Relaxed structures from a DFT study of Ba on Li's site in LiTaO3 (R3c)

They can include metastable forms and reference structures, such as a clean host or a free molecule. Learned potentials proposed many of the starting structures, and made any amorphous part.

A periodic cell (BaLi15O48Ta16, charge +1), relaxed in r2SCAN with forces of up to 0.38 eV/Å left:
80
Lattice="5.1374 -8.8982 0 -5.1374 -8.8982 0 -5.1374 -2.9661 -9.201" pbc="T T T"
Li -7.685 -16.286 -9.154
Li -2.597 -16.323 -9.164
Li -5.113 -11.891 -9.157
Ta -5.136 -14.831 -8.429
Ta -7.576 -10.347 -8.447
Ta -2.67 -10.287 -8.447
Ta -5.171 -6.065 -8.449
O -4.115 -19.517 -7.521
O -4.135 -16.176 -7.492
O -6.8 -15.021 -7.494
O -1.66 -15.047 -7.458
O -4.464 -13.289 -7.498
O -6.683 -11.715 -7.459
O -1.582 -11.598 -7.519
O -4.276 -10.557 -7.488
O -6.998 -8.809 -7.495
O -1.917 -8.828 -7.468
O -4.125 -7.324 -7.487
O -4.565 -4.466 -7.526
Li -2.532 -13.309 -6.903
Li 0.021 -8.944 -6.903
Li -2.619 -4.444 -6.905
Li -5.134 -8.897 -6.807
Ta -2.576 -16.311 -6.152
Ta -5.137 -11.881 -6.151
Ta 0.002 -11.87 -6.199
Ta -2.557 -7.416 -6.151
O -1.041 -13.168 -5.273
O -0.602 -10.306 -5.274
O -3.482 -3.217 -5.269
O -3.534 -17.671 -5.21
O -3.241 -14.78 -5.202
O -6.115 -13.222 -5.196
O -3.477 -12.024 -5.206
O -5.774 -10.344 -5.176
O -3.561 -8.733 -5.174
O -6.069 -7.62 -5.169
O -0.899 -7.591 -5.2
O -3.25 -5.896 -5.213
Li -0.045 -14.794 -4.597
Li -2.507 -10.359 -4.598
Li 0.005 -5.934 -4.551
Li -2.572 -1.543 -4.604
Ta -2.592 -13.344 -3.919
Ta -5.137 -8.901 -3.888
Ta 0.012 -8.882 -3.92
Ta -2.558 -4.47 -3.918
O -1.528 -14.627 -3.002
O -1.626 -9.148 -3.003
O -1.965 -2.909 -3.004
O -4.217 -13.52 -2.916
O 0.914 -13.496 -2.942
O -1.863 -11.83 -2.949
O 0.965 -10.256 -2.938
O 0.679 -7.374 -2.923
O -1.59 -5.792 -2.913
O -1.603 -18.032 -2.824
O -4.125 -10.172 -2.823
O -4.534 -7.388 -2.827
Li -2.534 -16.269 -2.276
Li 0.003 -11.861 -2.256
Li -2.547 -7.46 -2.275
Li -0.047 -2.964 -2.265
Ta 0.003 -14.671 -1.625
Ta -2.427 -10.468 -1.627
Ta 2.433 -10.467 -1.625
Ta 0.002 -5.939 -1.607
O -1.246 -15.778 -0.673
O -2.756 -8.824 -0.675
O -1.124 -2.085 -0.661
O -0.675 -13.204 -0.621
O 1.502 -11.785 -0.622
O -3.583 -11.619 -0.584
O -0.819 -10.606 -0.618
O 2.016 -8.878 -0.588
O -0.901 -7.233 -0.559
O -3.554 -6.195 -0.583
O 1.583 -6.067 -0.561
O -0.663 -4.488 -0.57
Ba -5.129 -8.908 -0.506

A periodic cell (BaLi37O114Ta38, charge +1), relaxed in r2SCAN:
190
Lattice="7.706 10.3812 4.6005 12.8434 -1.483 -4.6005 -5.1374 11.8642 -4.6005" pbc="T T T"
O 8.282 8.883 -7.513
O 6.122 10.633 -7.513
O 8.717 11.628 -7.513
Li 5.142 8.919 -6.878
Li 10.252 8.889 -6.879
Li 7.723 13.33 -6.879
Ta 10.301 5.932 -6.159
Ta 2.557 10.357 -6.159
Ta 7.707 10.38 -6.177
Ta 10.261 14.851 -6.159
O 12.204 3.149 -5.265
O -0.806 10.103 -5.265
O 11.723 17.892 -5.264
O 9.291 4.607 -5.208
O 6.792 5.737 -5.221
O 11.939 5.773 -5.204
O 4.489 7.451 -5.202
O 9.626 7.463 -5.23
O 1.6 9.02 -5.203
O 6.691 9.067 -5.231
O 11.855 9.059 -5.2
O 4.22 10.178 -5.23
O 9.353 10.158 -5.232
O 1.915 11.897 -5.209
O 7.077 11.918 -5.232
O 12.186 11.911 -5.221
O 4.143 13.495 -5.22
O 9.275 13.501 -5.229
O 6.779 14.633 -5.202
O 11.916 14.639 -5.21
O 9.581 16.35 -5.204
Li 10.293 2.979 -4.572
Li 7.703 7.427 -4.567
Li 0.005 11.841 -4.572
Li 5.151 11.859 -4.566
Li 10.265 11.853 -4.567
Li 12.822 16.318 -4.574
Li 2.579 7.394 -4.548
Li 12.857 7.432 -4.548
Li 7.685 16.314 -4.548
Ta 7.722 4.455 -3.885
Ta 12.851 4.473 -3.857
Ta 0.017 8.879 -3.857
Ta 5.135 8.901 -3.874
Ta 10.272 8.893 -3.874
Ta 2.567 13.329 -3.885
Ta 7.711 13.346 -3.873
Ta 12.829 13.357 -3.885
Ta 10.25 17.79 -3.857
Ta 10.176 0.073 -3.849
Ta -2.455 13.394 -3.849
Ta 15.397 17.673 -3.848
O 8.556 -0.181 -2.912
O 5.778 1.541 -2.93
O 10.912 1.557 -2.892
O 3.565 3.118 -2.901
O 8.704 3.139 -2.908
O 13.85 3.122 -2.93
O 6.063 4.273 -2.936
O 11.205 4.251 -2.905
O 3.223 5.983 -2.93
O 8.361 5.989 -2.921
O 13.5 6.004 -2.92
O 1.018 7.552 -2.919
O 6.149 7.586 -2.92
O 11.271 7.571 -2.92
O -1.652 8.69 -2.931
O 3.49 8.698 -2.921
O 8.625 8.694 -2.918
O 13.757 8.698 -2.929
O 0.647 10.416 -2.905
O 5.786 10.429 -2.919
O 10.905 10.43 -2.921
O 16.066 10.426 -2.903
O -1.539 12.016 -2.89
O 3.574 12.01 -2.92
O 8.707 12.02 -2.917
O 13.817 12.012 -2.935
O 0.936 13.138 -2.909
O 6.064 13.128 -2.921
O 11.183 13.145 -2.92
O 16.326 13.132 -2.93
O -1.866 14.926 -2.913
O 3.238 14.858 -2.936
O 8.357 14.874 -2.921
O 13.478 14.867 -2.91
O 16.428 16.398 -2.911
O 1.015 16.471 -2.929
O 6.139 16.463 -2.929
O 11.265 16.477 -2.904
O 3.488 17.599 -2.903
O 8.6 17.588 -2.919
O 13.746 17.571 -2.89
O 10.921 19.331 -2.931
Li 10.281 5.936 -2.268
Li 15.357 5.903 -2.258
Li 0.003 5.994 -2.259
Li 5.141 5.956 -2.274
Li 2.569 10.372 -2.268
Li 7.706 10.379 -2.29
Li 12.819 10.37 -2.274
Li 5.158 14.813 -2.274
Li 10.267 14.832 -2.268
Li 7.758 19.244 -2.258
Li 7.687 1.501 -2.248
Li 0.026 14.835 -2.248
Li 15.404 14.803 -2.248
Ta 5.182 2.998 -1.597
Ta 10.278 2.96 -1.566
Ta -0.001 3.13 -1.647
Ta 17.839 7.33 -1.647
Ta 2.575 7.425 -1.569
Ta 7.715 7.401 -1.579
Ta 12.832 7.413 -1.569
Ta -0.005 11.863 -1.566
Ta 5.122 11.862 -1.579
Ta 10.282 11.877 -1.579
Ta 15.362 11.885 -1.597
Ta 2.576 16.257 -1.597
Ta 7.713 16.303 -1.569
Ta 12.847 16.317 -1.566
Ta 5.281 20.681 -1.647
O 2.385 0.077 -0.676
O 19.291 10.926 -0.676
O 1.442 20.143 -0.675
O 1.569 2.693 -0.595
O 6.827 2.768 -0.64
O 4.482 4.523 -0.65
O 9.609 4.505 -0.617
O 1.586 6.108 -0.6
O 6.71 6.085 -0.628
O 11.826 6.083 -0.633
O 4.228 7.204 -0.645
O 9.355 7.223 -0.603
O 14.469 7.216 -0.601
O 7.065 8.942 -0.608
O 17.433 8.91 -0.595
O 1.925 8.963 -0.635
O 12.198 8.957 -0.646
O 4.149 10.533 -0.602
O 9.275 10.545 -0.607
O 14.394 10.517 -0.649
O 1.667 11.672 -0.617
O 6.781 11.656 -0.608
O 11.926 11.666 -0.629
O 4.485 13.393 -0.629
O 9.618 13.387 -0.603
O 14.74 13.425 -0.64
O 1.555 14.95 -0.639
O 6.694 14.983 -0.645
O 11.845 14.966 -0.616
O 4.246 16.104 -0.65
O 9.37 16.097 -0.634
O 7.067 17.82 -0.601
O 4.118 19.541 -0.594
O 4.247 1.739 -0.532
O 16.921 11.705 -0.534
O 1.955 17.701 -0.536
Li 7.698 4.447 0.034
Li 2.555 4.453 0.036
Li 5.137 8.867 -0.002
Li 10.303 8.91 -0.001
Li 15.414 8.881 0.036
Li 12.849 13.338 0.034
Li 2.573 13.354 0.034
Li 7.68 13.362 -0.002
Li 5.15 17.805 0.037
Ta 5.116 5.903 0.699
Ta 10.257 5.888 0.707
Ta 2.54 10.417 0.706
Ta 7.706 10.38 0.675
Ta 12.879 10.376 0.699
Ta 10.322 14.836 0.706
Ta 5.123 14.862 0.699
O 5.739 7.472 1.599
O 11.209 10.132 1.599
O 6.17 13.54 1.599
O 3.482 5.733 1.684
O 10.976 7.428 1.657
O 3.512 9.026 1.658
O 13.844 9.046 1.684
O 8.63 14.691 1.658
O 5.793 16.365 1.683
O 8.717 9.11 1.753
O 6.1 10.142 1.752
O 8.302 11.892 1.751
Li 7.658 7.402 2.313
Li 10.305 11.827 2.308
Li 5.154 11.91 2.309
Ba 7.707 10.381 4.102

A periodic cell (BaLi15O48Ta16, charge +1), relaxed in HSE06 with forces of up to 0.11 eV/Å left:
80
Lattice="5.1374 -8.8982 0 -5.1374 -8.8982 0 -5.1374 -2.9661 -9.201" pbc="T T T"
Li -7.684 -16.294 -9.168
Li -2.591 -16.318 -9.177
Li -5.12 -11.891 -9.171
Ta -5.137 -14.832 -8.426
Ta -7.585 -10.348 -8.448
Ta -2.662 -10.297 -8.45
Ta -5.166 -6.058 -8.449
O -4.11 -19.529 -7.522
O -4.131 -16.161 -7.489
O -1.648 -15.058 -7.461
O -6.79 -15.033 -7.494
O -4.482 -13.29 -7.498
O -6.679 -11.697 -7.458
O -1.573 -11.589 -7.519
O -4.26 -10.567 -7.488
O -7.015 -8.817 -7.493
O -1.936 -8.832 -7.468
O -4.127 -7.305 -7.484
O -4.579 -4.463 -7.526
Li -2.532 -13.311 -6.916
Li 0.018 -8.949 -6.917
Li -2.62 -4.445 -6.918
Li -5.135 -8.901 -6.825
Ta -2.574 -16.313 -6.154
Ta -5.136 -11.881 -6.152
Ta 0.003 -11.87 -6.2
Ta -2.557 -7.417 -6.153
O -1.039 -13.152 -5.264
O -0.586 -10.312 -5.268
O -3.495 -3.225 -5.262
O -3.539 -17.654 -5.205
O -3.222 -14.784 -5.202
O -6.119 -13.203 -5.193
O -3.487 -12.038 -5.204
O -5.759 -10.346 -5.177
O -3.562 -8.718 -5.172
O -6.077 -7.629 -5.17
O -0.912 -7.603 -5.198
O -3.231 -5.897 -5.21
Li -0.046 -14.797 -4.61
Li -2.506 -10.359 -4.612
Li 0.006 -5.936 -4.567
Li -2.569 -1.545 -4.616
Ta -2.595 -13.349 -3.917
Ta -5.137 -8.902 -3.887
Ta 0.011 -8.88 -3.917
Ta -2.557 -4.471 -3.915
O -1.527 -14.611 -2.992
O -1.615 -9.159 -2.995
O -1.982 -2.912 -2.996
O -4.206 -13.531 -2.912
O 0.922 -13.511 -2.935
O -1.883 -11.828 -2.941
O 0.971 -10.241 -2.931
O 0.663 -7.378 -2.919
O -1.586 -5.775 -2.907
O -1.59 -18.042 -2.824
O -4.123 -10.153 -2.82
O -4.551 -7.392 -2.826
Li -2.53 -16.277 -2.285
Li 0.001 -11.864 -2.266
Li -2.554 -7.464 -2.286
Li -0.047 -2.961 -2.278
Ta 0.002 -14.681 -1.617
Ta -2.435 -10.462 -1.617
Ta 2.44 -10.464 -1.617
Ta 0.004 -5.939 -1.602
O -1.238 -15.783 -0.667
O -2.766 -8.823 -0.67
O -1.119 -2.078 -0.66
O -0.655 -13.21 -0.619
O 1.501 -11.764 -0.617
O -3.582 -11.603 -0.58
O -0.835 -10.616 -0.616
O 2.03 -8.884 -0.586
O -0.912 -7.213 -0.556
O -3.565 -6.201 -0.581
O 1.575 -6.087 -0.559
O -0.64 -4.486 -0.568
Ba -5.132 -8.898 -0.484

A periodic cell (BaLi15O48Ta16, net moment 1 μB), relaxed in HSE06 with forces of up to 0.15 eV/Å left:
80
Lattice="5.1374 -8.8982 0 -5.1374 -8.8982 0 -5.1374 -2.9661 -9.201" pbc="T T T"
Li -2.596 -16.352 -9.153
Li -7.686 -16.283 -9.174
Li -5.131 -11.897 -9.179
Ta -7.572 -10.389 -8.494
Ta -2.666 -10.3 -8.457
Ta -5.158 -6.054 -8.455
Ta -5.145 -14.822 -8.431
O -4.13 -19.519 -7.454
O -4.154 -16.147 -7.481
O -6.798 -15.03 -7.496
O -1.645 -15.036 -7.463
O -4.479 -13.285 -7.501
O -1.587 -11.591 -7.52
O -4.269 -10.562 -7.492
O -7.066 -8.775 -7.498
O -1.935 -8.836 -7.465
O -4.133 -7.308 -7.478
O -4.577 -4.469 -7.51
O -6.703 -11.738 -7.444
Li -5.101 -17.848 -6.917
Li -2.527 -13.312 -6.896
Li -5.18 -8.905 -6.857
Li -2.625 -4.453 -6.904
Ta -2.555 -16.335 -6.185
Ta -5.148 -11.878 -6.16
Ta 0.027 -11.831 -6.221
Ta -2.557 -7.425 -6.153
O -1.044 -13.146 -5.261
O -3.535 -17.646 -5.194
O -3.227 -14.777 -5.219
O -6.115 -13.205 -5.181
O -3.499 -12.031 -5.212
O -5.771 -10.342 -5.185
O -0.608 -10.307 -5.244
O -3.555 -8.723 -5.165
O -6.063 -7.624 -5.167
O -0.912 -7.595 -5.198
O -3.227 -5.902 -5.205
O -3.493 -3.232 -5.245
Li -0.053 -14.783 -4.627
Li -2.507 -10.376 -4.603
Li 0.027 -5.933 -4.564
Li -2.574 -1.546 -4.622
Ta -2.576 -13.366 -3.956
Ta -5.141 -8.898 -3.886
Ta 0.016 -8.885 -3.925
Ta -2.556 -4.472 -3.912
O -1.528 -14.628 -2.994
O -1.894 -11.835 -2.957
O -1.618 -9.155 -3.008
O -1.976 -2.915 -2.986
O -4.199 -13.533 -2.919
O 0.923 -13.509 -2.93
O 0.977 -10.24 -2.926
O 0.656 -7.381 -2.91
O -1.592 -5.778 -2.899
O -1.59 -18.037 -2.82
O -4.132 -10.161 -2.828
O -4.542 -7.398 -2.823
Li -2.529 -16.277 -2.294
Li -0.011 -11.861 -2.267
Li -2.546 -7.468 -2.308
Li -0.03 -2.964 -2.282
Ta -0.002 -14.684 -1.623
Ta -2.436 -10.463 -1.644
Ta 2.45 -10.463 -1.611
Ta 0.017 -5.925 -1.61
O -1.235 -15.803 -0.665
O -2.717 -8.819 -0.709
O -1.104 -2.045 -0.656
O -0.657 -13.219 -0.615
O 1.52 -11.767 -0.609
O -3.58 -11.6 -0.568
O -0.822 -10.631 -0.628
O 2.017 -8.881 -0.587
O -3.577 -6.205 -0.59
O 1.591 -6.067 -0.557
O -0.647 -4.469 -0.576
Ba -5.088 -8.886 -0.462
O -0.867 -7.189 -0.531

A periodic cell (BaLi15O48Ta16, charge +1), relaxed in DD-RSH-CAM with forces of up to 0.16 eV/Å left:
80
Lattice="5.1374 -8.8982 0 -5.1374 -8.8982 0 -5.1374 -2.9661 -9.201" pbc="T T T"
Li -7.681 -16.3 -9.177
Li -2.589 -16.313 -9.186
Li -5.127 -11.891 -9.18
Ta -2.66 -10.3 -8.452
Ta -5.165 -6.054 -8.451
Ta -5.137 -14.832 -8.428
Ta -7.588 -10.349 -8.45
O -4.102 -19.543 -7.519
O -4.123 -16.143 -7.487
O -1.635 -15.073 -7.459
O -6.779 -15.048 -7.491
O -4.501 -13.293 -7.494
O -6.672 -11.678 -7.457
O -1.565 -11.575 -7.516
O -4.247 -10.58 -7.486
O -7.033 -8.822 -7.492
O -1.956 -8.836 -7.466
O -4.121 -7.287 -7.483
O -4.595 -4.463 -7.522
Li -5.121 -17.846 -6.923
Li -2.532 -13.313 -6.923
Li -2.618 -4.444 -6.924
Li -5.135 -8.901 -6.839
Ta -2.573 -16.312 -6.155
Ta -5.137 -11.879 -6.154
Ta 0.003 -11.87 -6.201
Ta -2.557 -7.417 -6.155
O -1.045 -13.135 -5.26
O -0.57 -10.316 -5.264
O -3.507 -3.238 -5.258
O -3.547 -17.636 -5.202
O -3.204 -14.787 -5.198
O -6.126 -13.184 -5.189
O -3.498 -12.054 -5.201
O -5.742 -10.348 -5.176
O -3.57 -8.702 -5.171
O -6.087 -7.643 -5.169
O -0.924 -7.618 -5.194
O -3.212 -5.899 -5.207
Li -0.047 -14.797 -4.618
Li -2.506 -10.359 -4.62
Li 0.005 -5.936 -4.577
Li -2.569 -1.546 -4.624
Ta -2.593 -13.348 -3.916
Ta -5.137 -8.901 -3.89
Ta 0.012 -8.882 -3.917
Ta -2.558 -4.47 -3.915
O -1.519 -14.595 -2.989
O -1.605 -9.174 -2.991
O -2.001 -2.914 -2.992
O -4.194 -13.548 -2.909
O 0.933 -13.527 -2.927
O -1.902 -11.83 -2.933
O 0.979 -10.224 -2.923
O 0.642 -7.38 -2.915
O -1.577 -5.757 -2.904
O -1.579 -18.057 -2.823
O -4.116 -10.136 -2.82
O -4.569 -7.395 -2.825
Li -2.529 -16.278 -2.291
Li 0.001 -11.864 -2.273
Li -2.555 -7.464 -2.292
Li -0.047 -2.96 -2.285
Ta -0.001 -14.684 -1.617
Ta -2.437 -10.457 -1.616
Ta 2.445 -10.464 -1.617
Ta 0.004 -5.938 -1.601
O -1.24 -15.78 -0.666
O -2.762 -8.823 -0.669
O -1.121 -2.081 -0.659
O -0.636 -13.216 -0.615
O 1.496 -11.744 -0.614
O -3.588 -11.585 -0.579
O -0.849 -10.631 -0.613
O 2.048 -8.888 -0.584
O -0.927 -7.195 -0.556
O -3.577 -6.215 -0.579
O 1.566 -6.108 -0.559
O -0.617 -4.483 -0.567
Ba -5.131 -8.9 -0.482

A periodic cell (BaLi15O48Ta16, net moment 1 μB), relaxed in DD-RSH-CAM:
80
Lattice="5.1374 -8.8982 0 -5.1374 -8.8982 0 -5.1374 -2.9661 -9.201" pbc="T T T"
Li -7.683 -16.291 -9.186
Li -2.592 -16.347 -9.159
Li -5.138 -11.899 -9.194
Ta -7.575 -10.392 -8.496
Ta -2.663 -10.303 -8.457
Ta -5.16 -6.047 -8.452
Ta -5.143 -14.825 -8.43
O -4.148 -16.127 -7.476
O -6.788 -15.047 -7.493
O -1.633 -15.048 -7.459
O -4.5 -13.288 -7.499
O -1.583 -11.577 -7.514
O -4.26 -10.575 -7.492
O -7.09 -8.765 -7.49
O -1.956 -8.838 -7.463
O -4.128 -7.29 -7.477
O -4.589 -4.466 -7.509
O -4.132 -19.53 -7.428
O -6.695 -11.733 -7.443
Li -5.102 -17.845 -6.923
Li -2.527 -13.314 -6.902
Li -5.185 -8.906 -6.878
Li -2.623 -4.455 -6.91
Ta -2.553 -16.34 -6.184
Ta -5.153 -11.877 -6.163
Ta 0.028 -11.826 -6.218
Ta -2.558 -7.426 -6.154
O -1.052 -13.134 -5.26
O -3.547 -17.629 -5.186
O -3.212 -14.777 -5.215
O -6.124 -13.187 -5.176
O -3.512 -12.049 -5.209
O -5.756 -10.342 -5.184
O -0.594 -10.311 -5.234
O -3.562 -8.707 -5.163
O -6.074 -7.637 -5.161
O -0.925 -7.61 -5.193
O -3.207 -5.903 -5.202
O -3.506 -3.246 -5.234
Li -5.11 -14.83 -4.579
Li -0.055 -14.781 -4.639
Li -2.507 -10.377 -4.615
Li -2.574 -1.547 -4.632
Ta -2.576 -13.366 -3.958
Ta -5.14 -8.898 -3.889
Ta 0.017 -8.886 -3.921
Ta -2.557 -4.47 -3.909
O -1.52 -14.61 -2.991
O -1.904 -11.837 -2.953
O -1.608 -9.175 -3.009
O -1.993 -2.916 -2.98
O -4.189 -13.549 -2.918
O 0.933 -13.525 -2.924
O 0.987 -10.22 -2.917
O 0.64 -7.379 -2.909
O -1.583 -5.761 -2.897
O -1.577 -18.05 -2.816
O -4.125 -10.149 -2.829
O -4.559 -7.402 -2.824
Li -2.524 -16.277 -2.299
Li -0.006 -11.861 -2.276
Li -2.547 -7.472 -2.32
Li -0.03 -2.964 -2.288
Ta -0.002 -14.685 -1.619
Ta -2.435 -10.466 -1.644
Ta 2.457 -10.461 -1.607
Ta 0.016 -5.927 -1.608
O -1.238 -15.794 -0.663
O -2.711 -8.831 -0.726
O -1.103 -2.046 -0.653
O -0.638 -13.221 -0.612
O 1.514 -11.746 -0.604
O -3.586 -11.585 -0.569
O -0.837 -10.649 -0.629
O 2.036 -8.883 -0.584
O -3.587 -6.212 -0.593
O 1.581 -6.088 -0.556
O -0.621 -4.465 -0.574
Ba -5.076 -8.874 -0.452
O -0.88 -7.177 -0.545
